Simulation summary

tetragonal Li<sub>2</sub>MgSnTe<sub>4</sub> (I-42m, no. 121) by G0W0 from r²SCAN (with r²SCAN's spin-orbit coupling added) → theoretical lowest direct energy gap at the G0W0 level including spin–orbit interaction 2.14 eV, theoretical difference between the direct and fundamental band gaps (G0W0+SOC) 0.04 eV
tetragonal HgTh<sub>2</sub>N<sub>2</sub>Te<sub>2</sub> (P-4m2, no. 115) by DFT-HSE06 → theoretical minimum vertical gap between the valence and conduction bands 1.36 eV, calculated density 9.03 g/cm^3
orthorhombic Na<sub>2</sub>SrGeO<sub>4</sub> (Cmc2<sub>1</sub>, no. 36) by DFT-r2SCAN (remark: without LO-TO splitting) → ω<sub>max</sub>(Γ) 737 1/cm
hexagonal Li<sub>4</sub>(BH<sub>4</sub>)Cl<sub>3</sub> (P6<sub>3</sub>cm, no. 185) by DFT-r2SCAN (remark: without LO-TO splitting) → ω<sub>max</sub>(Γ) 2492 1/cm
Sn4Po3Te (Pm-3m) by HSE06 with spin-orbit coupling → bandgap calculated using HSE06 with SOC 0.00 eV, topological energy gap from the HSE06 hybrid functional 0.00 eV
LiAl(BF4)F3 (R3) by r²SCAN+rVV10 → ε<sub>s</sub> 5.4
Tl3InMo2O8 (P1) by r²SCAN+rVV10 → formation energy from the elements -1.66 eV per atom
Na2Al2SeS3 (Fmm2) by DFT-r2SCAN → ε<sub>s</sub> 12.5
MgPtPb (F-43m) by DFT-r2SCAN → ratio of the second-largest to the largest principal plasma energy 1, mean interband contribution to Im ε between 800 and 2500 nm 22.1, average 700–1350 nm optical absorption per particle volume for a small spherical nanoparticle in water 3.6 μm² per μm³, average 400–700 nm optical absorption per particle volume for a small spherical nanoparticle in water 30.6 μm² per μm³
triclinic BaAl<sub>2</sub>TeI<sub>6</sub> (P1, no. 1) by G0W0 from r²SCAN (with r²SCAN's spin-orbit coupling added) → theoretical lowest direct energy gap at the G0W0 level including spin–orbit interaction 4.99 eV, theoretical difference between the direct and fundamental band gaps (G0W0+SOC) 0.17 eV
monoclinic CaY<sub>2</sub>Te<sub>2</sub>Br<sub>4</sub> (C2/m, no. 12) by DFT-r2SCAN → electron effective mass in the lightest direction 0.68 m_0, electron effective mass in the heaviest direction 1.75 m_0, electron density-of-states effective mass 2.26 m_0, energy separation to the next conduction band at the CBM 0.42 eV, minimum energy separation to the next conduction band for states near the CBM 0.18 eV, effective hole mass m<sub>h</sub>* along the direction of smallest mass 0.29 m_0
monoclinic Rb<sub>3</sub>Lu<sub>2</sub>(AsO<sub>4</sub>)<sub>3</sub> (C2, no. 5) by DFT-r2SCAN → atomic volume 15.3 Å³/atom
monoclinic ZnAl<sub>2</sub>As<sub>4</sub> (P2<sub>1</sub>, no. 4) by DFT-HSE06 → theoretical energy band gap 1.82 eV
triclinic Hg<sub>3</sub>As<sub>2</sub>O<sub>2</sub>F<sub>8</sub> (P-1, no. 2) by r²SCAN+rVV10 → theoretical Kane parameter E<sub>p</sub> for the transition across the lowest direct bandgap 4.32 eV
monoclinic PbSn<sub>4</sub>SiO<sub>4</sub>(PO<sub>4</sub>)<sub>2</sub> (P2<sub>1</sub>, no. 4) by r²SCAN+rVV10 → formation energy from the elements -2.04 eV per atom
LaCu3Al2 (Cmmm) by DFT-r2SCAN → resistivity ρ at 300 K 15.9 uOhm cm
cubic PtGeSe (P2<sub>1</sub>3, no. 198) by DFT-r2SCAN → magnetic moment 0.00 Bohr magnetons per atom
beta-NaN<sub>3</sub> by DFT-HSE06 → atomic volume 14.9 Å³/atom
Rb2I6BrCl (P-1) by r²SCAN+rVV10 → formation energy from the elements -0.78 eV per atom
trigonal Zr<sub>2</sub>CI<sub>2</sub> (P-3m1, no. 164) by PBEsol with the coupling to phonons → Sommerfeld coefficient 1.95 mJ/(mol K²)
hexagonal Li<sub>3</sub>Se (P6<sub>3</sub>/m, no. 176) by DFT-r2SCAN → magnetic moment 0.00 Bohr magnetons per atom
hexagonal Pd<sub>2</sub>GaSb (P-6m2, no. 187), wavelength: 633, thickness: 10 by DFT-r2SCAN → chroma √(a*² + b*²) 4, planar-surface α<sub>s</sub> 32 %, visible light transmittance of a film 10 nm thick 32 %, spectral width of the hyperbolic region 0.05 eV, ΔR between polarizations at 633 nm 40 points, average 400–700 nm optical absorption per particle volume for a small spherical nanoparticle in water 17.0 μm² per μm³
rhombohedral SnCN<sub>2</sub> (R-3m, no. 166) by DFT-r2SCAN → calculated density 4.06 g/cm^3, formation energy with respect to competing phases 259 meV/atom, cohesive energy (E<sub>coh</sub>) 4.86 eV per atom
BiNbO4 (P2/c) by DFT-r2SCAN → atomic volume 13.2 Å³/atom; vs expt.: BiNbO4 (P-1): volume = 13.55 Å³/atom (diffraction)